Simulation summary

Ga₂BeBr₄ [P2₁] was studied in r2SCAN+rVV10, where its mass per unit volume equals 4.02 g/cc, its decomposition energy (negative if stable) equals 71 meV atom⁻¹ and its cohesive energy of the solid equals 3.04 eV per atom.

Ca₃O₄H₂ [R3̄m] was studied in r2SCAN, where its mass per unit volume equals 2.87 g/cc, its decomposition energy (negative if stable) equals 12 meV atom⁻¹ and its cohesive energy of the solid equals 5.02 eV per atom.

Within r2SCAN, LaNaO₂ [R3̄m] is found to have a mass per unit volume of 5.02 g/cc, a decomposition energy (negative if stable) of 50 meV atom⁻¹ and a cohesive energy of the solid of 5.51 eV per atom.

Si in Ge(001) under +2% strain exposed to Te at Δμ_Te = −0.08 eV was studied in r2SCAN, where its surface energy σ equals 0.229 J m-2, its potential at the clearing threshold equals -0.924 eV, its distance in Δμ to the closest phase boundary equals 0.84 eV and its segregation energy E_seg equals -0.108 eV.

Within HSE06+D3, Na2PdCl6 [P21/c] is found to have a formation energy of -1.22 eV per atom.

KPd2TlAl [I4/mmm] was studied in r2SCAN+rVV10, where its magnetization M equals 0.00 Bohr magnetons per atom.

BAs, doped with 10^18.78 cm⁻³ Be, grown at 900 °C with anion share 0 was studied in VASP (PBEsol) (remark: in holes, at the solubility limit), where its log10 doping limit (cm⁻³) equals 19.87.

Cu₂CaS₂ [P3̄m1] was studied in HSE06, where its calculated smallest valence-to-conduction band separation at the same k-point equals 2.42 eV.

Cd4TeS3 [P-43m] was studied in r2SCAN+rVV10, where its mean atomic volume equals 27.2 Å³ per atom.

TmCuIn [P-62m] was studied in r2SCAN, where its formation energy equals -0.49 eV per atom.

BaCu2AsF [R-3m] was studied in r2SCAN, where its formation energy equals -1.50 eV per atom.

A neutral Cd vacancy in CdAlBSe4 [I-4] (Cd-rich) was studied in r2SCAN+rVV10, where its E_form equals 3.28 eV.

Pd₃Zn/Pd(111) at 60 °C and 100 Pa was studied in RPBE, where its min. ΔE_ex with the 2nd layer equals -0.14 eV, its barrier for the reaction of atomic oxygen with atomic hydrogen equals 1.08 eV and its activation barrier for OH + H equals 0.85 eV.

Within VASP (PBEsol with hybrid band edges), 475 °C-annealed GaP with a GaAs content of 25% and beryllium doping of 10^17.25 cm⁻³ (growth conditions: 600 °C, anion share 0.5, 10^−1 bar hydrogen) is found to have a log₁₀(p/cm⁻³) of 17.22, an acceptor level E_A of 0.0345 eV, a compensating charge density (log10 of the value in cm⁻³) of 12.75 and a supersaturation expressed as a chemical potential difference of -0.491 eV.

Within our DFT code (PBE), Pd/Ir/Ru(0001) (ε = −1.5%, T = 25 °C, p = 10 Pa) (remark: counted from water less hydrogen) is found to have a ΔE_O of 1.79 eV.

Within PBE, B2 ReTi is found to have a mass per unit volume of 12.83 g/cc, a decomposition energy (negative if stable) of -103 meV atom⁻¹, a cohesive energy of the solid of 6.94 eV per atom and a DOS at the Fermi level of 0.72 per eV per atom.

The (011) surface of BaSnS3 [Pnma] was studied in r2SCAN+rVV10, where its IP equals 5.63 eV.

AuCoO₂ [P6₃/mmc] was studied in r2SCAN, where its calculated smallest valence-to-conduction band separation at the same k-point equals 1.43 eV.

W4Re2B3 [I4/mcm] was studied in r2SCAN, where its magnetization M equals 0.00 Bohr magnetons per atom.

Within PBE, the (010) surface of LuB [Cmcm] is found to have a surface formation energy of 0.83 J m-2.

Within a calculation of Eu²⁺'s light (r2SCAN+U ΔSCF and a learned potential's force constants), BaNaH₃ [Pm3̄m] is found to have an emission linewidth of Eu²⁺ at room temperature of 533 meV.

Within PBE, the (101̄0) surface of Mo₃KSe₃ [P6₃/m] is found to have a work function Φ of 3.00 eV.

CoHfP [Pnma] was studied in PBEsol, where its mass per unit volume equals 11.25 g/cc and its DOS at the Fermi level equals 0.12 per eV per atom.

TcO₃F [P2₁] was studied in r2SCAN+rVV10, where its mean atomic volume equals 14.1 Å³ per atom. Experimentally, TcO3F (P21/c) has a volume of 13.40 Å³/atom (158 K, diffraction).

Pb₇AgI₁₆ [C2/m] was studied in rev-vdW-DF2, where its mean atomic volume equals 41.3 Å³ per atom.

Within r2SCAN, ScCsO₂ [R3̄m] is found to have a mass per unit volume of 5.40 g/cc, a decomposition energy (negative if stable) of 124 meV atom⁻¹ and a cohesive energy of the solid of 5.38 eV per atom.

Hf₃Si₇ [Cmcm] was studied in r2SCAN, where its mean atomic volume equals 16.1 Å³ per atom.

Hg4In3Ga5S16 [I-4] was studied in r2SCAN+rVV10, where its mass per unit volume equals 5.02 g/cc, its decomposition energy (negative if stable) equals 24 meV atom⁻¹ and its cohesive energy of the solid equals 3.33 eV per atom.

Within PBEsol, Er₈Li₂H₈S₉ [R3̄m] is found to have a Wulff-averaged surface energy of 0.64 J m-2, a percentage of total facet area from the dominant form in the equilibrium morphology of 61 %, a flatness of the crystal's equilibrium form of 2.88, an elongation of the Wulff shape of 1, a sphericity of the equilibrium crystal shape of 0.72 and a ΔE_f (5 nm particle) of -1.517 eV per atom.

Within r2SCAN, the (211) surface of L12 Pt3Sn [Pm-3m] is found to have a work function Φ of 4.93 eV.

Within HSE06, ThAlCN [P63mc] is found to have a calculated E_g of 2.26 eV.

Within PBE, In₁₂Pt₅ [Cmmm] is found to have a mean atomic volume of 23.2 Å³ per atom.